Calculated properties

Q: What does r²SCAN give for Ca4AmN5 (calcium americium nitride) (space group I4/m, tetragonal)?
A: The magnetic moment is 0.20 μ_B/atom.

Q: What does r²SCAN give for Ni8Pt6Cu (space group P-1)?
A: The magnetic moment is 0.57 μ_B/atom.

Q: What does r²SCAN give for U2C2S (space group C2/c, monoclinic)?
A: The magnetic moment is 0.00 μ_B/atom.

Q: What does r²SCAN give for the La-Ni-Pt compound LaNi2Pt (space group R-3m, rhombohedral)?
A: The magnetic moment is 0.11 μ_B/atom.

Task: estimate the r²SCAN result for CeFe4Sb12 (space group Im-3).
Answer: magnetic moment 0.00 μ_B/atom

Q: What does r2SCAN+rVV10 give for K2LiTiAs2 (potassium lithium titanium arsenide) (space group Ibam, orthorhombic)?
A: The magnetic moment is 0.00 μ_B/atom.

Q: What does r²SCAN give for Y2ScSi2 (space group P4/mbm)?
A: The magnetic moment is 0.12 μ_B/atom.

Task: estimate the r²SCAN result for CsEu(SO4)2 (space group P-3, trigonal).
Answer: magnetic moment 0.50 μ_B/atom

Q: What does r²SCAN give for NbMnAs (niobium manganese arsenide) (space group P-62m, hexagonal)?
A: The magnetic moment is 0.31 μ_B/atom.

Q: What does r2SCAN+rVV10 give for NaAgInBr6 (sodium silver indium bromide) (space group P312, trigonal)?
A: The magnetic moment is 0.11 μ_B/atom.

Q: What does r²SCAN give for the Fe-Co compound FeCo3 (space group P4/nmm, tetragonal)?
A: The magnetic moment is 2.13 μ_B/atom.

Q: What does r2SCAN+rVV10 give for LiAgCuBr4 (lithium silver copper bromide) (space group Imma, orthorhombic)?
A: The magnetic moment is 0.00 μ_B/atom.

Task: estimate the r²SCAN result for the Ca-Y-Ni compound CaYNi (space group C2/m, monoclinic).
Answer: magnetic moment 0.08 μ_B/atom

Q: What does r²SCAN give for Ni15Ge4Si (space group P4/mmm)?
A: The magnetic moment is 0.03 μ_B/atom.

Task: estimate the r2SCAN+U result for Gd3Fe5O12 (gadolinium iron oxide) (space group Ia-3d, cubic).
Answer: magnetic moment 0.80 μ_B/atom
Experimentally, Gd3Fe5O12 (Ia-3d) has a saturation moment per atom of 0.8 μB (garnet, 0 K).

Q: What does r2SCAN+rVV10 give for Rb2TaI2Br4 (space group Fmmm, orthorhombic)?
A: The magnetic moment is 0.00 μ_B/atom.

Task: estimate the r2SCAN+U result for CaTi2O4 (calcium titanium oxide) (space group Pnma, orthorhombic).
Answer: magnetic moment 0.00 μ_B/atom

Task: estimate the r²SCAN result for Tl2PdF5 (space group P4/mmm).
Answer: magnetic moment 0.00 μ_B/atom

Task: estimate the r²SCAN result for YFeNi4 (space group Cmmm).
Answer: magnetic moment 0.72 μ_B/atom
Experimentally, YFeNi4 (alloy, P6/mmm) has a saturation moment per atom of 0.6667 μB (4 K, magnetometry up to 21 kOe).

Q: What does r2SCAN+U give for W3O8 (space group Cmmm)?
A: The magnetic moment is 0.18 μ_B/atom.

Q: What does r²SCAN give for RbPaV2O7 (space group P4/mmm)?
A: The magnetic moment is 0.00 μ_B/atom.

Q: What does r²SCAN give for YCo2AsN (space group Cmcm, orthorhombic)?
A: The magnetic moment is 0.00 μ_B/atom.

Q: What does r²SCAN give for the Nb-Mn-Fe compound Nb2Mn3Fe (space group P6_3/mmc, hexagonal)?
A: The magnetic moment is 0.00 μ_B/atom.

Task: estimate the r²SCAN result for the Mn-Fe-Co compound Mn3Fe9Co (space group P1, triclinic).
Answer: magnetic moment 2.20 μ_B/atom

Task: estimate the r²SCAN result for TlMnIn4S8 (thallium manganese indium sulfide) (space group R3m, rhombohedral).
Answer: magnetic moment 0.00 μ_B/atom

Task: estimate the r²SCAN result for the Y-Sc-Rh compound Y2Sc2Rh (space group C2/c, monoclinic).
Answer: magnetic moment 0.19 μ_B/atom

Task: estimate the r2SCAN+U result for Rb2AcNp2O7 (space group P21).
Answer: magnetic moment 0.00 μ_B/atom

Q: What does r²SCAN give for ScNi9Sn2 (space group P4/mmm)?
A: The magnetic moment is 0.08 μ_B/atom.

Task: estimate the r²SCAN result for the Ca-Ni-Rh compound Ca2Ni3Rh (space group R-3m, rhombohedral).
Answer: magnetic moment 0.06 μ_B/atom

Task: estimate the r2SCAN+rVV10 result for Cs2PaBr5Cl (space group I4mm, tetragonal).
Answer: magnetic moment 0.11 μ_B/atom

Q: What does r²SCAN give for AgPdSnS4 (silver palladium tin sulfide) (space group Imma, orthorhombic)?
A: The magnetic moment is 0.00 μ_B/atom.

Task: estimate the r2SCAN+U result for Ba4GdMn3O12 (space group R-3m).
Answer: magnetic moment 0.45 μ_B/atom